First-principles data

Within r²SCAN, Ti₃Ga₂ (No. 127) is found to have a volume of 16.3 Å³ per atom.

Within r²SCAN, Cu₃TaSe₄ (No. 121) (remark: doubtful) is found to have an electron effective mass of 0.46 electron masses.

Nb₃Ru₄In (No. 166) (+1.5% biaxial strain in the (0001) plane) was studied in r2SCAN+D3(BJ)-ATM, where its density of states within about 0.2 eV of the Fermi level equals 1.050 states/eV per atom, its energy relative to the unstrained cell equals 8.135 meV/atom and its mean in-plane stress, positive in tension equals 5.252 GPa.

Within LDA, GeBi2Te4 (R-3m) is found to have a calculated smallest direct gap of 0.606 eV. Experiment gives it a band gap of 0.2 eV.

Within LDA, C₅H₈Te₃ (No. 15) (at 2 GPa) is found to have an electron effective mass of 0.64 electron masses.

Fe₂C (No. 140) was studied in PET-OMat-S (machine-learned potential), where its volume equals 8.7 Å³ per atom.

Within r²SCAN, Co4Pt3 (I4/mmm) is found to have a lattice constant a of 2.685 Å, a lattice constant c of 25.01 Å, a density of 15.13 g/cm³ and a mean distance to the nearest neighbour of 2.522 Å.

Within DD-RSH-CAM, BaVSbO₆ (No. 149) (on the lattice of BaTaSbO6) is found to have a calculated smallest direct gap of 4.091 eV and a median energy of the optical transitions of 8.870 eV.

Within MACE-MPA-0 (machine-learned potential), BaLa₂Nb₂O₉ (No. 139) is found to have a volume of 14.8 Å³ per atom.

NbTa3B4 (Pmm2) was studied in MACE-MPA-0 (machine-learned potential), where its formation energy equals -0.82 eV per atom.

Na₂InBO₄ (No. 82) was studied in LDA, where its hole mass (harmonic mean over directions) equals 2.810 m_e.

Within PBEsol+DMFT, MgScTi₄Co₆ (No. 139) is found to have a largest lasting moment of a d shell in the paramagnet of 0.344 μB, a largest instantaneous moment of a d shell of 1.617 μB and a mass enhancement of the quasiparticles of 1.479.

Ni2Al3 (P-3m1) (on the lattice of Rh2Al3) was studied in PBEsol, where its bulk modulus equals 81 GPa.

8H-SiC (P63mc) (+5.4% shear strain between [11-20] and [1-100]) was studied in evGW0@r2SCAN, where its onset of strong absorption (10 per μm) equals 5.604 eV, its reflectance at 589 nm equals 19.18 %, its refractive index at 589 nm equals 2.558, its extinction coefficient at 589 nm equals 0.000, its refractive index at 193 nm equals 3.742 and its extinction coefficient at 193 nm equals 0.596. As measured, unstrained SiC (wurtzite, P63mc) has a refractive index of 2.648 (at 589.5 nm).

Ni₂CuSe₆ (No. 12) was studied in PBEsol, where its density of states within about 0.2 eV of the Fermi level equals 0.542 states/eV per atom, its shear modulus (Hill average) equals 23.50 GPa, its Young's modulus (Hill average) equals 63.46 GPa, its Poisson's ratio (Hill average) equals 0.350, its longitudinal speed of sound in a polycrystal equals 3.833 km/s and its transverse speed of sound in a polycrystal equals 1.839 km/s.

BaPb (No. 2) was studied in HSE06, where its density of states within about 0.2 eV of the Fermi level equals 0.362 states/eV per atom.